First-principles data

[PET-OMat-S (machine-learned potential)] ordered Cd0.5Hg0.5S (#160): formation enthalpy = -0.38 eV atom⁻¹
[GFN1-xTB (tight binding)] ordered In0.5Ga0.5P (#156), 3 + 3 superlattice: Hill-averaged shear modulus G_H = 31.61 GPa, Young's modulus (Voigt–Reuss–Hill average) = 82.47 GPa, ν (Hill average) = 0.305, theoretical Vickers hardness (H_v, empirical model) = 4.773 GPa, isotropic aggregate V_P = 5.155 km s⁻¹, polycrystalline shear wave velocity = 2.733 km s⁻¹
[DFT-PBEsol] Sb (I41/amd): mean atomic volume = 28.2 A^3/atom [expt.: Sb (R-3m): volume = 30.20 Å³/atom (diffraction)]
[DFT (r2SCAN)] CoNiFeCu (#25), 1 + 1 superlattice: density of states within about 0.4 eV of the Fermi energy = 0.669 states/eV per atom, spin polarization P close to the Fermi level = -57.78 %, largest on-site spin moment = 2.891 Bohr magnetons
[LAK] CaCu2O3 (#59) (remark: doubtful: it includes the strain energy of another functional's geometry): formation enthalpy = -1.66 eV atom⁻¹
[MS-PBEl] Pt5In (Cmmm) (remark: doubtful: the average over energy may be far from the value at the Fermi level itself, and can even change the other way): density of states within about 0.4 eV of the Fermi energy = 0.814 states/eV per atom
[OFR2] TaRhCuNi3 (#160): density of states within about 0.4 eV of the Fermi energy = 0.974 states/eV per atom
[PET-MAD-S 1.6 (machine-learned potential)] CsAlAsH (#156): formation enthalpy = -0.56 eV atom⁻¹
[DFT-PBEsol] Pt2B (#58): polycrystalline shear wave velocity = 1.942 km s⁻¹, Debye temperature from elastic constants = 278.6 K
[DFT-PBEsol] Cu3Au-type MnNi3: formation enthalpy = -0.09 eV atom⁻¹
[DFT (r2SCAN)] Pd2CuNiIn4Bi2 (#156), 2 + 2 superlattice: theoretical density = 9.499 g/cm3, nearest-neighbor distance averaged over all atoms = 2.773 Å, lattice constant a = 4.472 Å, lattice constant c = 24.47 Å, average distance between Ni and its 11 nearest neighbours = 2.924 Å, average distance between Cu and its 11 nearest neighbours = 2.984 Å
[DFT (r2SCAN)] SnMoO4 (#109): density of states within about 0.4 eV of the Fermi energy = 0.157 states/eV per atom, spin polarization P close to the Fermi level = 99.40 %, largest on-site spin moment = 1.774 Bohr magnetons
[DFT-PBEsol] Co2FeGa (#225): magnetization M = 1.25 μB per atom [expt.: saturation moment per atom = 1.3 μB (low temperature compared to Tc, SQUID magnetometry)]
[DFT (r2SCAN)] Ti2Ru3BiSb (#160), 2 + 2 superlattice: direction-averaged hole mass m_h (harmonic mean) = 0.537 m_0
[hybrid DFT (HSE06)] IrIn2Sn2 (#41), 1 + 1 superlattice (remark: doubtful: it includes the strain energy of another functional's geometry): formation enthalpy = -0.19 eV atom⁻¹
[RPA@PBEsol] PdNi2 (#164) (remark: doubtful: it includes the strain energy of another functional's geometry): formation enthalpy = 0.02 eV atom⁻¹
[DFT (r2SCAN)] VSi2 (I4/mmm): formation enthalpy = -0.38 eV atom⁻¹ [expt.: VSi2 (hexagonal, P6222): formation enthalpy = -125.6 kJ/mol, or -0.4339 eV/atom]
[hybrid DFT (HSE06)] LuScMn2Ru2Si4 (#21): density of states within about 0.4 eV of the Fermi energy = 0.276 states/eV per atom, spin polarization P close to the Fermi level = 8.79 %, largest on-site spin moment = 3.518 Bohr magnetons
[DFT (r2SCAN)] ordered Mo0.5W0.5 (#129), 4 + 4 superlattice: K_0 = 296 GPa
[r2SCAN+rVV10] rhombohedral MoB2 (remark: doubtful: it includes the strain energy of another functional's geometry): formation enthalpy = -0.46 eV atom⁻¹ [expt.: MoB2 (hexagonal, P6/mmm): formation enthalpy = -96.2 kJ/mol, or -0.332 eV/atom (298 K)]
[DFT (r2SCAN)] Mo2AlN (#187): mean atomic volume = 12.7 A^3/atom
[DFT (r2SCAN)] NbW3 (Immm): density of states within about 0.4 eV of the Fermi energy = 0.392 states/eV per atom
[hybrid DFT (HSE06)] Sc4Hf2TlIn (#123), 2 + 2 superlattice: formation enthalpy = -0.22 eV atom⁻¹
[DFT-PBEsol] TlInSn2Bi2 (#6), 1 + 1 superlattice (remark: doubtful): density of states within about 0.4 eV of the Fermi energy = 0.477 states/eV per atom
[DFT (LDA)] FeCo2Zn (#225): mean atomic volume = 10.6 A^3/atom
[DFT-PBEsol] BaLi2O2 (#141): direction-averaged hole mass m_h (harmonic mean) = 1.079 m_0
[DFT (r2SCAN)] BiSbNb2O8 (Cm), 2 + 2 superlattice: formation enthalpy = -2.31 eV atom⁻¹
[RPA@r2SCAN] ordered Sr0.5Ca0.5GeO3 (#123), 1 + 1 superlattice: formation enthalpy = -2.48 eV atom⁻¹
[PBEsol+D3(BJ)] KGaOS (#25): formation enthalpy = -1.32 eV atom⁻¹
[PBEsol+SOC] VTe2 (#164): magnetization M = 0.40 μB per atom
[r2SCAN+rVV10] FeCl2, two-dimensional (2D) nanosheet, two layers, parallel, Cl over Fe: work function Φ = 5.43 eV
[hybrid DFT (HSE06)] HfNbSeSTe2 (P3m1), 2 + 2 superlattice: density of states within about 0.4 eV of the Fermi energy = 0.381 states/eV per atom